Formula & Space group & System & experimental value & Method & Calculated electronic band gap [eV] \\
\hline
Co4W2SiGe3 & Amm2 & - & - & PBEsol & 0.00 \\
(10-10)-oriented LaAg3Sb2 surface & P-3m1, #164 & 12.0 Å thick film & - & HSE06 & 0.00 \\
Pt4Pd5Ge4 & I4/m & (101) surface, 11.1 Å film & - & HSE06 & 0.00 \\
Ca2SCl2 & R-3m, #166 & two-dimensional (2D) nanosheet, 3L & - & HSE06+D3 & 4.92 \\
Rh8Ni & I4/mmm, #139 & - & - & HSE06 & 0.00 \\
RaSr2F6 & I4/mmm, #139 & - & - & HSE06 & 7.99 \\
In5P2AsSb2 & Imm2 & (100) surface, 8.7 Å film & - & SG4 & 0.98 \\
LiGaO2 & I-42d & - & LiGaO2 (Pna21): band gap 5.6 eV (powder, optical band gap) & r2SCAN & 3.96 \\
RuCoNi2 & R-3m & (11-20) surface, 5.1 Å film & - & HSE06 & 0.00 \\
SnS2 & R-3m, #166 & two-dimensional (2D) nanosheet, number of layers: 1 & SnS2 (P-3m1): band gap 2.27 eV (monolayer) & HSE12s & 2.52 \\
(001)-oriented Na2IrO4 surface & C2/m, #12 & 15.7 Å thick film & - & TASK & 0.00 \\
LaRhGa & P4/nmm, #129 & - & - & HSE06 & 0.00 \\